Computed values

With phonons alone in r2SCAN, at 300 K, we obtain for Zr6O2N (Pnnm, #58) an electron mean free path λ at 300 K (r2SCAN) of 3.6 nm.

With r2SCAN+U, we obtain for olivine-type CaMnGeO4 a G of 46 GPa and a Young's modulus (Y) of 120 GPa.

With Boltzmann equation in PET-MAD, on a structure that the potential relaxed and DFT didn't, we obtain for ordered Cd0.8Zn0.2Te (I-4, #82) (temperature: 300, grain: 20) a κ_l,avg (grain size 20 nm, 300 K, MLIP-BTE) of 1.00 W/mK.

Calculations on ordered Mg0.75Cd0.25Rh(11-20) surface (R-3m, #166) with DFT (r2SCAN) yield a surface energy σ of 1.6 J/m2.

Calculations on Ho10In3Bi3 (P-62m) with r2SCAN+rVV10 yield a ratio of the second-largest to the largest principal plasma energy of 1, a flat-surface solar absorptance of 51 %, a T_vis (daylight, 10 nm thick film) of 28 %, a plasmonic figure of merit −ε′/ε″ at 1550 nm of 0.00, a R(1550 nm) of 57 % and a difference in %R between polarizations (λ = 1550 nm) of 2 points.

With DFT (r2SCAN), we obtain for BaSrHfNbO6 (F-43m) a theoretical energy band gap of 0.0 eV.

Calculations on barium zinc oxide (Ba2ZnO3) (C2/c, #15) with Boltzmann equation in r2SCAN yield an off-diagonal share of the lattice thermal conductivity at 300 K from r2SCAN Boltzmann transport of 20.45 %, a r2SCAN Boltzmann-transport lattice thermal conductivity anisotropy (highest/lowest direction) at 300 K of 1.23, a lattice thermal conductivity along the least conductive direction at 300 K (BTE, r2SCAN) of 1.79 W/mK, a r2SCAN Boltzmann-equation mean phonon linewidth relative to frequency at 300 K of 4.06 %, an isotropic average of the lattice thermal conductivity tensor at 300 K (Boltzmann transport, r2SCAN meta-GGA) of 1.95 W/mK and a r²SCAN κ_l,avg at T = 300 K and grain size d = 20 nm of 1.11 W/mK.

With AMSET (on r2SCAN's bands), we obtain for ordered Sc0.5In0.5N (Pna2_1, #33) an electron mobility in the photodiode of 173.7 cm²/(V s) and a hole drift mobility in the photodiode of 6.8 cm²/(V s).

With DFT (r2SCAN), we obtain for zirconium zinc arsenide (Zr2ZnAs) (P2_1/m, #11) a volume per atom of 19 A^3/atom.

With hybrid DFT (HSE06), we obtain for Ba2ZnSb2 (Ibam) (temperature: 300) a phonon thermal conductivity in the direction of highest conductivity at 300 K from HSE06 Boltzmann transport calculations of 1.55 W/mK, an average isotopically pure lattice thermal conductivity at 300 K (BTE, HSE06) of 1.35 W/mK, a Γ_4ph/Γ_total of heat-carrying modes (300 K, BTE, HSE06) of 6.9 %, a phonon mean free path at which the normalized cumulative κ_L reaches 0.5 (BTE with HSE06, T = 300 K) of 20.2 nm, a κ_ph(300 K) along a from HSE06 Boltzmann transport calculations of 1.35 W/mK and a κ_ph,b (300 K, HSE06 BTE) of 1.12 W/mK.

With r2SCAN, from the Fermi surface, we obtain for intermetallic Li2BaPt (R3m, #160) a mean plasma frequency of 2.05 eV.

With Meep, on r2SCAN, we obtain for Y6SbO12 (R-3, #148) a wire-grid PER at 365 nm of 0.0 dB and a wire-grid polarizer transmittance at 365 nm of 96 %.

Calculations on intermetallic Mn7Pt9 (I4/mmm, #139) with DFT (r2SCAN) yield a maximum local magnetic moment of 4.11 μ_B, a saturation magnetization of 0.21 T, a magnitude of the spin polarisation P at the Fermi energy of 25 % and a magnetic energy difference ΔE = E_other − E_FM (lowest-energy other order) of -164 meV per magnetic atom.

With G0W0 with spin-orbit coupling, we obtain for ordered Ga0.5Al0.5N (P3m1, #156) a theoretical energy band gap of 4.7 eV.

Calculations on thulium zirconium nitride (TmZrN2) (R-3m, #166) with r2SCAN with the coupling to phonons yield a linear specific heat coefficient γ_el (r2SCAN, incl. any SOC correction) of 3.35 mJ/(mol K²).

With DFT (r2SCAN), we obtain for intermetallic Ni3PtAl4 (P4/mmm, #123) a ΔE_f of -0.7 eV atom⁻¹.

With optB86b-vdW, we obtain for praseodymium gold antimonide (PrAuSb2) (P4/nmm, #129) a volume per atom of 25 A^3/atom.

Calculations on intermetallic ReIr3(30-31) surface (P6_3/mmc, #194) with DFT (r2SCAN) yield an E_vac − E_F of 5.3 eV.

With DFT (r2SCAN), we obtain for the (110) surface of lutetium nickel arsenide (LuNi4As2) (P4_2/mnm, #136) (NSP calculation) a surface energy σ of 1.6 J/m2.

Calculations on the (001) surface of indium niobium oxide (InNb3O9) (Pmc2_1, #26) with DFT (r2SCAN) (remark: may be polar) yield a surface energy σ of 0.9 J/m2.

With DFT (r2SCAN), we obtain for zinc-blende GaSb (F-43m) a ΔE_f of -0.2 eV atom⁻¹. As measured, it has a formation enthalpy of -41.86 kJ/mol (298 K).

Calculations on cubic antiperovskite Mg3AsN with AMSET without the carriers' screening of phonons (r2SCAN's bands fitted to HSE06's, with spin-orbit coupling) yield an AMSET hole drift mobility at T = 600 K of 14 cm²/(V s), a maximum p-type power factor at 600 K from AMSET of 7.1 μW/(cm K²), a Seebeck coefficient calculated with AMSET at 600 K and a hole concentration of 10¹⁹ cm⁻³ of 344 uV/K, a peak p-type ZT at 600 K with an assumed lattice thermal conductivity of 0.27, a second-best-axis μ_p at 600 K computed with AMSET of 14 cm²/(V s) and an intrinsic hole–polar-phonon scattering rate at 600 K of 194.4 per ps.

With r2SCAN+rVV10, we obtain for Tl3GeTe3 (P-1) a magnetic moment per atom of 0.0 μB per atom.

With DFT (r2SCAN), we obtain for strontium cadmium oxide (SrCd3O4) (Cmmm, #65) a volume per atom of 14 A^3/atom.

Calculations on rhombohedral Bi2Se3 with HSE06 with spin-orbit coupling yield an E_inv (HSE06, negative for inverted bands) of -0.11 eV, an energy gap E_g from HSE06 with spin-orbit interaction of 0.11 eV and a HSE06 topologically non-trivial gap of 0.00 eV.

With DFT (r2SCAN), we obtain for intermetallic Sc8Ni2Rh (C2/m, #12) a clean-limit coherence length (r2SCAN) of 728 nm, a clean-limit London penetration depth (r2SCAN) of 125 nm, a λ_ep⟨(ħω)²⟩ of 126 meV² and a r2SCAN logarithmically averaged phonon energy ħω_log of 14.3 meV.

Calculations on potassium copper niobium selenide (K2CuNbSe4) (Fddd, #70) with TASK yield a theoretical energy band gap of 2.2 eV.

With a learned potential, at 300 K with vibrations, on a structure that the potential relaxed and DFT didn't, we obtain for tin oxide (SnO2) (Pbcn, #60) a vibrationally corrected equilibrium volume at 300 K (machine learning interatomic potential) of 11.68 A^3/atom. In the lab, SnO2 (P42/mnm) shows a volume of 11.92 Å³/atom (diffraction).

Calculations on HoMoN2 (Pnma) with Boltzmann equation in r2SCAN (remark: without scattering by electrons; metallic, and in good metals electrons carry most of the heat; the lattice part leaves out scattering by electrons, so may be too high) yield a ratio of the largest to the smallest principal lattice thermal conductivity at 300 K calculated with r2SCAN of 2.05, a r2SCAN phonon thermal conductivity κ_ph in the direction of poorest heat conduction at 300 K of 16.01 W/mK and an isotropic average of the lattice thermal conductivity tensor at 300 K (Boltzmann transport, r2SCAN meta-GGA) of 22.49 W/mK.

Calculations on bismuth scandium selenide (BiScSe3) (P2_1/m, #11) with DD-r2SCANH with spin-orbit coupling yield an E_g^dir − E_g (DD-r2SCANH) of 0.34 eV.

Calculations on Al6C3N2 (R-3m, #166) with HISS yield a theoretical HISS band gap of 0.67 eV and a theoretical difference between the lowest direct and fundamental band gaps (E_dir − E_g) in HISS of 0.92 eV.

Calculations on intermetallic Zr9Cr4Fe (P6_3/mmc, #194) with DFT (r2SCAN) yield a magnetic moment per atom of 0.3 μB per atom.